DFT results

[HSE06+D3(BJ)] 1T-NbTe2 in P-3m1, -1.5% uniaxial strain along [1-100]: electronic DOS in a window of about ±0.2 eV centered on the Fermi energy = 0.498 states/eV per atom, mean Fermi velocity ⟨vF⟩ = 5.889 10⁵ m/s, elastic strain energy = 1.613 meV per atom, tension-positive uniaxial stress = -1.608 GPa
[DFT (r2SCAN)] Cd3S2Se in Immm, No. 71: lowest q = 0 optical phonon frequency ν_opt (minus sign if imaginary) = 61.84 cm^-1
[PBE0] tetragonal BaPbO3 in I4/mcm, +1% biaxial strain in the (100) plane: volume per atom = 15.7 Å³ per atom; vs expt.: unstrained BaPbO3 (C2/m): volume = 15.47 Å³/atom (diffraction)
[EAM (force field)] NiCu3Ag2 in P-3m1, No. 164: Hill shear modulus = 30.87 GPa, polycrystalline Young's modulus (Hill) = 85.02 GPa, stiffness matrix element C11 = 161.6 GPa, stiffness matrix element C12 = 89.28 GPa, stiffness matrix element C13 = 84.25 GPa, stiffness matrix element C33 = 200.9 GPa
[PET-OMat-S (machine-learned potential)] magnesium orthogermanate in Fddd, No. 70: volume per atom = 11.5 Å³ per atom; vs expt.: Mg2GeO4 (Fd-3m): volume = 10.01 Å³/atom (diffraction)
[OFR2] KScS2 in P-3m1, No. 164: hole eff. mass (directional harmonic avg.) = 0.512 m_0
[hybrid DFT (HSE06)] ZrTi2O in Cmmm (remark: without LO-TO splitting): highest optical phonon frequency at Γ = 543 cm^-1
[DFT (r2SCAN)] CaScSeS in R3m, No. 160: electronic DOS in a window of about ±0.2 eV centered on the Fermi energy = 0.452 states/eV per atom, mean Fermi velocity ⟨vF⟩ = 4.733 10⁵ m/s